DFT results

CrB-type NbB in Cmcm, +4.5% shear strain between [001] and [010] by PET-OMAD-S (machine-learned potential) -> energy relative to the unstrained structure 11.15 meV atom⁻¹, σ<sub>shear</sub> 7.074 GPa
Nb<sub>2</sub>YGe<sub>2</sub> in I4/mmm, tetragonal, using the YV<sub>2</sub>Ge<sub>2</sub> cell parameters by r²SCAN -> average nearest-neighbour interatomic distance 2.560 Å, average Nb-site bond length (8 nearest neighbors) 2.666 Å
NbPd3 in Fmmm by r²SCAN -> volume per atom 15 Å^3/atom [observed: NbPd3 (I4/mmm): volume 14.90 Å³/atom (diffraction)]
eta-Mn<sub>3</sub>N<sub>2</sub>, -2.4% strain applied along the [001] axis by MS-B86bl -> magnetization M 0.0 μB per atom
CuNi<sub>2</sub>Ru in P-6m2, hexagonal, +1% biaxial strain parallel to (11-20) by HSE03 -> volume per atom 12 Å^3/atom
RbBrCl<sub>2</sub> in P6<sub>3</sub>/mmc, hexagonal by mTASK (remark: doubtful) -> directional harmonic mean hole mass ⟨1/m<sub>h</sub>*⟩⁻¹ 2.901 mₑ
Nb2Ta3 in C2/m, on the lattice of Nb2Mo3 by PET-OMat-S (machine-learned potential) -> wavenumber of the lowest-lying optical phonon at the Brillouin zone centre (negative if imaginary) 89.63 1/cm
Ga<sub>5</sub>RhSc in P4/mmm, tetragonal by GGA-PBEsol -> wavenumber of the lowest-lying optical phonon at the Brillouin zone centre (negative if imaginary) 91.62 1/cm
MoZnInF6 in P312 by HISS -> magnetization M 0.3 μB per atom
beta-InSe, -1% strain applied along the [1-100] axis by LDA -> energy relative to the unstrained structure 0.644 meV atom⁻¹, tension-positive uniaxial stress -0.615 GPa
PbSnBa<sub>2</sub>O<sub>6</sub> in C2/m, monoclinic by LDA (remark: doubtful) -> directional harmonic mean hole mass ⟨1/m<sub>h</sub>*⟩⁻¹ 1.665 mₑ
ScFrS<sub>2</sub> in P6<sub>3</sub>/mmc, hexagonal by GGA-PBEsol -> static ε<sub>r</sub> 16
NiPt<sub>2</sub>W in P4/mmm, tetragonal by PET-OMat-S (machine-learned potential) -> max. Γ phonon freq. (computed cell) 196.0 1/cm
ZnCd<sub>2</sub>BeTe<sub>4</sub> in R3m, rhombohedral by r²SCAN+D3(BJ) -> directional harmonic mean hole mass ⟨1/m<sub>h</sub>*⟩⁻¹ 0.277 mₑ
TiYS in P4/nmm, tetragonal by MACE-MPA-0 (machine-learned potential) -> shear modulus (VRH average) 48.13 GPa, E<sub>VRH</sub> 120.7 GPa, c<sub>11</sub> 139.9 GPa, c<sub>12</sub> 93.19 GPa, c<sub>13</sub> 38.18 GPa, c<sub>33</sub> 127.9 GPa
V<sub>2</sub>Mg<sub>3</sub>O<sub>8</sub> in Cmce, orthorhombic, +0.5% biaxial strain parallel to (100) by GGA-PBEsol -> energy relative to the unstrained structure 0.409 meV atom⁻¹, average of the two in-plane principal stresses (tension taken as positive) 1.178 GPa